Computed values

formula & space group & system & functional & result & measured \\
\hline
RbB3C5 & Amm2 & - & SevenNet-l3i5 (machine-learned potential) & formation energy from the elements 0.08 eV/atom & - \\
Ti$_2$BaSrO$_6$ & P4/mmm, No. 123 & - & DFT (PBE) & formation energy from the elements -3.11 eV/atom & - \\
Pt$_2$Fe$_5$Ru & Cmmm, No. 65 & - & MACE-MPA-0 (machine-learned potential) & Voigt–Reuss–Hill shear modulus 71.13 GPa; polycrystalline Young's modulus (Hill) 189.5 GPa & - \\
titanium dioxide-II & - & -2.4% biaxial strain in the (010) plane & DFT (PBEsol) & unit cell dimension a 4.432 Å; lattice constant b 5.642 Å; unit-cell parameter c 4.769 Å; density 4.449 g/cc; average nearest-neighbour interatomic distance 1.856 Å; shortest Ti–neighbor distance in the first coordination shell 1.856 Å & TiO2 (Pbcn): a = 4.531, b = 5.501, c = 4.906 Å (powder, on the paper's own axes); unstrained TiO2 (srilankite, Pbcn): density = 4.37 g/cm³ \\
HfTiZr2O8 & P-42m & -2% uniaxial strain along [001] & DFT-LDA & E$_{strain}$ 4.836 meV per atom; uniaxial tensile stress (negative in compression) -7.489 GPa & - \\
trigonal Zn₃SSeTe & P3m1, trigonal & - & HSE06 hybrid DFT & computed VBM–CBM gap 1.40 eV & - \\
NbMoSSe3 & P3m1 & +2% uniaxial strain along [1-100] & GFN1-xTB (tight binding) & computed VBM–CBM gap 0.00 eV & - \\
MoSSe & - & ultrathin sheet, +0.8% uniaxial strain in its plane, at right angles to a shortest lattice vector & GFN1-xTB (tight binding) & CBM effective mass 0.56 m_e & - \\
MnPt3O8 & C2/m & +1.5% biaxial strain in the (001) plane & DFT (PBE) & largest atomic spin magnetic moment 2.738 μB; E$_{strain}$ 3.781 meV per atom; avg. in-plane stress (+ = tension) 3.765 GPa; electronic density of states near the Fermi level (within about 0.4 eV) 0.277 states/eV per atom; degree of spin polarisation around E$_F$ 20.06 % & - \\
Ba2OSe & P3m1 & - & MACE-MPA-0 (machine-learned potential) & atomic volume 36.6 Å³/atom & - \\
face-centered cubic platinum & - & - & PET-MAD-S 1.6 (machine-learned potential) & atomic volume 15.4 Å³/atom & volume = 15.09 Å³/atom (diffraction) \\
Ga$_2$InN$_3$ & I$\bar{4}$m2, No. 119 & - & DFT (PBE) & CBM effective mass 0.07 m_e & - \\